First-principles data

At the DFT-PBEsol level, ordered AlP$_{0.5}$As$_{0.5}$ (P3m1) shows a B$_{0}$ of 79 GPa.
At the DFT-PBE level, tetragonal lanthanum oxyfluoride shows a volume per atom of 16.6 Å^3/atom. Experimentally, it has a volume of 16.32 Å³/atom (diffraction).
At the HSE06@PBE level, CSiO$_{4}$ (P$\bar{3}$m1) shows a calculated E$_{g}$ of 3.72 eV.
According to HSE06@PBE, WMoS3Se (Cm) (+1.5% biaxial strain in the (100) plane) has a calculated minimum direct band gap of 1.919 eV.
At the DFT (r2SCAN) level, ordered ZnS$_{0.5}$Se$_{0.5}$ (Cm) shows a CBM effective mass of 0.16 m_0.
At the PBEsol+U level, CrF$_{3}$ (chromium(III) fluoride) (R$\bar{3}$c) (+2.4% (0001) biaxial strain) shows a net spin moment of 0.75 μ_B/atom.
According to MACE-MPA-0+D3(BJ) (machine-learned potential), LuScTa2O8 (P2) (-1.5% biaxial strain in the (001) plane) has a volume per atom of 11.9 Å^3/atom.
According to PET-OMat-S (machine-learned potential), Al4PAs2Sb (Pmm2) has a formation energy from the elements of -0.41 eV atom⁻¹.